Computed values

NaCl-type RbBr | RPBE | ε∞ 2.30; vs expt.: electronic permittivity 2.33 (rock-salt, square of optical refractive index)
PbCsI2Br (Pnma), on the r2SCAN+rVV10 structure | mBJ | calculated smallest valence-to-conduction band separation at the same k-point 2.40 eV
PbO-type FeTe | rev-vdW-DF2 | average volume per atom 21.2 Å3/atom; vs expt.: FeTe (P63/mmc): volume 17.67 Å³/atom (diffraction)
alpha-Zn2BaAs2 | HSE06+D3 | average volume per atom 22.1 Å3/atom; vs expt.: volume 23.19 Å³/atom (diffraction)
rhombohedral AlPrO3 | BLYP | isotropic modulus of rigidity 111 GPa | E_iso 274 GPa | polycrystalline Poisson's ratio ν 0.238 | elastic stiffness coefficient c11 332 GPa | elastic stiffness coefficient c12 110 GPa | elastic stiffness coefficient c13 79.0 GPa
α-Sb5O7I, on the r2SCAN+rVV10 structure | CAM-B3LYP | calculated energy band gap 6.37 eV; vs expt.: optical gap 3.3 eV (2MC, single crystal, 298 K, optical absorption edge)
MoF5 (C2/m) | PBE+D3 (remark: D3 may have made this false) | E_form -2.45 eV/atom; vs expt.: formation enthalpy -1387.4 kJ/mol, or -2.3966 eV/atom (monoclinic, 298 K)
CuSr2O2Br2 (I4/mmm) | PBE0 | average volume per atom 21.3 Å3/atom; vs expt.: volume 19.50 Å³/atom (diffraction)
K2HgC4N4 (Fd-3m) | DFT (r2SCAN) | elastic stiffness coefficient c33 22.3 GPa | elastic stiffness coefficient c44 2.1 GPa | elastic stiffness coefficient c66 2.1 GPa
MgAgAs-type SnNiHf | rev-vdW-DF2 | lattice parameter along the a axis 6.078 Å; vs expt.: a = 6.08 Å (half-Heusler, MgAgAs type)
Al2Mg3Si3O12 (Ia-3d), on the r2SCAN structure | r2SCAN0 | calculated energy band gap 8.33 eV; vs expt.: band gap 8.7 eV (pyrope, 300 K, normal-incidence specular reflectance)
sphalerite ZnTe, on the r2SCAN+rVV10 structure | HSE06, changed by as much as spin-orbit coupling changes the semilocal one | calculated energy band gap 2.05 eV; vs expt.: band gap 2.25 eV (sphalerite, at Γ)
CsErZnTe3 (Cmcm) | DFT (PBEsol) | average volume per atom 34.6 Å3/atom; vs expt.: volume 35.01 Å³/atom (153 K, diffraction)
ZnLa2BaO5 (I4/mcm) | PBE0 | total (electronic + ionic) dielectric constant 32.8; vs expt.: static permittivity 20.3 (polycrystal, microwave dielectric measurement)
Mg7Si4O16H2 (C2) | DFT (PBEsol) | bulk elastic modulus 139 GPa; vs expt.: Mg1.75SiH0.5O4 (alloy, wadsleyite, Imma): bulk modulus 153 GPa (single crystal, hydrous; K0' fixed at 4, single-crystal X-ray diffraction)
RbInS2 (C2/c) | r2SCANh | calculated energy band gap 3.31 eV